First-principles data

* C1 Fe1 O2 Sr1 (P4/mmm, no. 123), +0.75% axial strain in the [001] direction: CHGNet 0.3.0 (machine-learned potential) volume 12.2 Å³ per atom
* S2 Te2 W1 Zr1 (P-6m2, no. 187), (0001) biaxial strain, ε_∥ = +1.5%, ε_⊥ = 0: r²SCAN density of states within about 0.2 eV of the Fermi level 0.469 states/eV per atom
* 2H-Au: LDA density of states within about 0.2 eV of the Fermi level 0.295 states/eV per atom, mean Fermi velocity 12.88 10⁵ m/s
* GaAl5As6 (Pmm2): SevenNet-0 (machine-learned potential) volume 23.5 Å³ per atom
* molybdenum niobium sulfide (MoNbS4) (P-6m2, no. 187): LDA density of states within about 0.2 eV of the Fermi level 0.423 states/eV per atom
* Fe-Pd-Pt compound FePd2Pt (Fmmm, no. 69), (010)-layered antiferromagnetic order: r²SCAN density of states within about 0.4 eV of the Fermi level 0.852 states/eV per atom, largest spin moment on one atom 3.494 μB
* ordered GaTe0.25Se0.5S0.25 (P3m1, no. 156), P3m1 atomic arrangement with 12% mixed pairs: PBE0@PBE calculated band gap 1.68 eV
* hafnium niobium nitride (HfNbN2) (P-6m2, no. 187): rev-vdW-DF2 calculated band gap 0.00 eV
* ordered Hg0.8Cd0.2Se0.2Te0.8 (R3m, no. 160): Stillinger-Weber (force field) elastic constant C44 14.49 GPa
* yttrium lutetium oxide (YLuO3) (P3m1, no. 156), -3% equibiaxial strain in (0001): r²SCAN hole mass (harmonic mean over directions) 0.959 m_e, mean in-plane stress, positive in tension -10.22 GPa
* manganese sulfide (Mn3S4) (Fd-3m, no. 227): PW91 net moment 0.42 μB per atom
* bismuth scandium telluride (BiScTe3), sheet: GGA-PBEsol (remark: doubtful) electron affinity 3.95 eV
* ordered Sn0.25Si0.75 (Fmm2, no. 42), (010) biaxial strain, ε_∥ = +1.5%, ε_⊥ = 0: GGA-PBE (remark: without LO-TO splitting) top optical phonon 449 cm⁻¹
* Ru-Sn compound RuSn2 (I4/mcm, no. 140): GGA-PBEsol volume 19.2 Å³ per atom [experiment: volume = 19.37 Å³/atom (diffraction)]
* Cs2AgLaCl6 (Fm-3m): PBE0@PBE calculated smallest direct gap 6.696 eV
* Ca2 F2 O1 (Cmmm, no. 65): r²SCAN density 3.102 g/cm³, mean distance to the nearest neighbour 2.303 Å, lattice constant a 3.549 Å, lattice constant b 13.36 Å, lattice constant c 3.030 Å, mean distance from the Ca site to its 6 nearest neighbours 2.366 Å
* NdIrGe3 (I4mm): PET-OMat-S (machine-learned potential) shear modulus (Hill average) 38.35 GPa, Young's modulus (Hill average) 101.7 GPa, elastic constant C11 147.0 GPa, elastic constant C12 73.50 GPa, elastic constant C13 70.91 GPa, elastic constant C33 154.3 GPa
* ordered Si0.5Sn0.5 (Pmma, no. 51), -3% axial strain in the [010] direction: MACE-MPA-0 (machine-learned potential) lowest optical phonon at the zone centre (negative if imaginary) 66.96 cm⁻¹
* Ti3VO8 (C2/m): GGA-PBEsol (remark: doubtful) density of states within about 0.4 eV of the Fermi level 0.286 states/eV per atom, spin polarisation near the Fermi level 83.16 %
* Na4SSe (Amm2): GGA-PBE density 2.534 g/cm³, mean distance to the nearest neighbour 2.888 Å, lattice constant a 6.750 Å, lattice constant b 4.804 Å, lattice constant c 8.204 Å, mean distance from the Na site to its first shell of neighbours 3.009 Å
* Rb2PdF6 (Fm-3m), -1% biaxial strain in the (001) plane: rev-vdW-DF2 energy relative to the unstrained cell 0.428 meV/atom, mean in-plane stress, positive in tension -0.312 GPa
* ordered Ga0.6Al0.4P0.8As0.2 (Cm, no. 8), +1% axial strain in the [001] direction: GGA-PBEsol hole mass (harmonic mean over directions) 0.253 m_e, energy relative to the unstrained cell 0.895 meV/atom, uniaxial stress, positive in tension 1.470 GPa
* ordered Mg0.5Cd0.25Zn0.25S (I-42m, no. 121), +1.2% equibiaxial strain in (001): GGA-PBE lattice constant a 5.781 Å, lattice constant c 11.08 Å, density 3.181 g/cm³, mean distance to the nearest neighbour 2.423 Å, shortest distance from Cd to its first shell of neighbours 2.576 Å, longest distance from Cd to its first shell of neighbours 2.576 Å
* Ti12In2SnSi (P-6m2): GGA-PBEsol density 5.863 g/cm³, mean distance to the nearest neighbour 2.819 Å, lattice constant a 5.768 Å, lattice constant c 9.345 Å, mean distance from the Si site to its 12 nearest neighbours 2.838 Å
* hexagonal Pt2Si, +2.4% equibiaxial strain in (0001): GGA-PBEsol volume 14.5 Å³ per atom [experiment: unstrained Pt2Si (I4/mmm): volume = 15.49 Å³/atom (diffraction)]
* copper manganese fluoride (Cu2MnF8) (P21/c, no. 14): PBE+U volume 12.2 Å³ per atom
* zirconium selenide (ZrSe2) (P42/nmc, no. 137): GGA-PBE calculated band gap 0.46 eV [experiment: ZrSe2 (P-3m1): band gap = 1.12 eV (single crystal, optical absorption)]
* platinum cobalt silicide (PtCo3Si4) (P4mm, no. 99): GGA-PBE density of states within about 0.2 eV of the Fermi level 0.799 states/eV per atom, spin polarisation near the Fermi level -48.52 %, largest spin moment on one atom 0.656 μB
* Ga1 In5 Se4 Te2, sheet, biaxial strain ε_∥ = +3%: GGA-PBE (remark: doubtful) electron affinity 4.70 eV
* vanadium molybdenum germanide (VMoGe4) (Pmc21, no. 26): GGA-PBE density of states within about 0.4 eV of the Fermi level 0.455 states/eV per atom
* Al1 As6 B5 (Pm, no. 6): rev-vdW-DF2 volume 15.4 Å³ per atom
* Cd3 S2 Te1 (P3m1, no. 156): LDA volume 26.4 Å³ per atom